DFT results

| compound | space group | system | method | remark | result | experiment |
|---|---|---|---|---|---|---|
| C8H7BrO2Ru | No. 2 | at a pressure of 4 GPa | rVV10 | - | frequency of the lowest Γ-point optical mode (negative values denote imaginary frequencies) 55.46 cm⁻¹ | - |
| FeGe2F6 | No. 2 | (001) in-plane biaxial strain of -2% | vdW-DF-C09 | - | magnetic moment per atom 0.4 μB/atom | - |
| Hf3ZrBi2As2 | No. 156 | - | WC | - | DOS within ~0.2 eV of EF 0.259 states/eV per atom | - |
| ZnScPdNi | No. 216 | - | PET-OMat-S (machine-learned potential) | - | ΔHf -0.6 eV atom⁻¹ | - |
| TiHf2TaSi4 | No. 47 | - | optB88-vdW | - | DOS within ~0.2 eV of EF 0.517 states/eV per atom | - |
| Mg2TiCd | No. 123 | - | SG4 | without LO-TO splitting | highest-frequency Γ mode without LO–TO splitting 296 cm⁻¹ | - |
| 15R-SiC | - | +1.6% [1-100] uniaxial strain, lateral dimensions fixed | OFR2 | - | hole effective mass mh* harmonically averaged over directions 0.569 m_e | unstrained SiC (α, hexagonal, P63mc): hole mass = 1 m_e |
| Cu2Sc2Se2TeS | No. 1 | in the Cu2Al2Se2TeS lattice | DFT-r2SCAN | - | avg. NN distance rNN 2.329 Å; mean Sc-site bond distance (CN = 4) 2.547 Å | - |
| Nb4Al3 | No. 139 | - | DFT (LDA) | - | DOS within ~0.2 eV of EF 0.966 states/eV per atom | - |
| Sc3Sb2Te | No. 164 | - | DFT-r2SCAN | - | ΔHf -1.2 eV atom⁻¹ | - |
| Sc5NiAg4 | P4/mmm | - | PET-OMat-S (machine-learned potential) | - | modulus of rigidity (Hill average) 29.43 GPa; VRH-averaged elastic modulus E 79.03 GPa; elastic stiffness constant C11 108.2 GPa; elastic stiffness constant C12 69.53 GPa; elastic stiffness constant C13 72.63 GPa; elastic stiffness constant C33 107.0 GPa | - |
| Fe5Pt4Ni | Pmmm | - | MACE-MPA-0 (machine-learned potential) | - | modulus of rigidity (Hill average) 78.90 GPa; VRH-averaged elastic modulus E 208.6 GPa; Poisson's ratio (Hill) 0.322; polycrystalline longitudinal sound velocity 4.688 km s⁻¹; transverse wave speed cT in a polycrystalline solid 2.404 km s⁻¹; elastic-constant Debye temperature TD 335.8 K | - |
| C22H32Te4 | No. 2 | - | rVV10 | - | bulk modulus K 13 GPa | - |
| Sc2TaNbO8 | Pnc2 | +2.4% biaxial strain in the (001) plane | MACE-MPA-0 (machine-learned potential) | - | average volume per atom 12 Å³/atom | - |
| La2AgSi | Fm-3m | - | SG4 | - | average volume per atom 25 Å³/atom | - |
| Pt2GeSn | No. 59 | - | HSE12 | - | DOS within ~0.4 eV of EF 0.299 states/eV per atom | - |
| LiNaTa2S6 | No. 38 | - | DFT-r2SCAN | - | ΔHf -1.1 eV atom⁻¹ | - |
| 4H-ZnS | No. 186 | (11-20) in-plane biaxial strain of +0.5% | PET-MAD-S 1.6 (machine-learned potential) | - | average volume per atom 20 Å³/atom | unstrained ZnS (4-layer polytype, P63mc): volume = 19.81 Å³/atom (diffraction) |
| LaAg2Sn2 | No. 139 | - | DFT-r2SCAN | - | crystal density 7.959 g/cm^3; avg. NN distance rNN 2.920 Å; lattice constant a 4.565 Å; length of lattice vector c 11.86 Å; mean Sn-site bond distance (CN = 5) 2.774 Å | - |
| D019 MoCo3 | No. 194 | (0001) in-plane biaxial strain of +0.5% | DFT-PBEsol | - | out-of-plane strain ε⊥ for the (0001) orientation -0.304 % | - |
| C2Cl4N3P | No. 63 | -1% uniaxial strain parallel to [001] | r²SCAN+D3(BJ) | - | hole effective mass mh* harmonically averaged over directions 1.835 m_e; E_strained − E_unstrained 0.186 meV/atom; σ_uniaxial (tensile > 0) -0.335 GPa | - |
| C4H10Se | No. 4 | at a pressure of 1 GPa | rVV10 | - | frequency of the lowest Γ-point optical mode (negative values denote imaginary frequencies) 40.65 cm⁻¹ | - |
| Hf3NbN4 | No. 47 | - | DFT-PBEsol | - | DOS within ~0.4 eV of EF 0.323 states/eV per atom | - |
| Ru3PtAl4 | No. 47 | - | DFT-PBEsol | - | bulk modulus K 218 GPa | - |
| CdYPd5AsP | No. 99 | - | MACE-MPA-0 (machine-learned potential) | without LO-TO splitting | highest-frequency Γ mode without LO–TO splitting 298 cm⁻¹ | - |
| Cu2ZnSiS2Se2 | No. 1 | - | DFT-PBEsol | - | conduction-band effective mass 0.15 m_e | - |
| InGa4N4Sb | No. 8 | - | SevenNet-l3i5 (machine-learned potential) | - | average volume per atom 15 Å³/atom | - |
| V4Mn3 | R-3m | - | DFT-r2SCAN | - | DOS within ~0.2 eV of EF 0.556 states/eV per atom | - |
| tetragonal CHN | - | at a pressure of 1 GPa | DFT-r2SCAN | - | calculated Eg (direct) 7.237 eV | - |
| GeH3Cl | No. 36 | (001) in-plane biaxial strain of -2% | rVV10 | doubtful | hole effective mass mh* harmonically averaged over directions 1.354 m_e | - |
| W4Ru2CoCu | No. 38 | - | DFT-r2SCAN | - | crystal density 15.58 g/cm^3; avg. NN distance rNN 2.677 Å; lattice constant a 2.741 Å; b lattice parameter 5.401 Å; length of lattice vector c 15.27 Å; mean W-site bond distance (CN = 14) 2.865 Å | - |
| ScGaB2O6 | No. 148 | - | DFT-r2SCAN | - | conduction-band effective mass 1.89 m_e | - |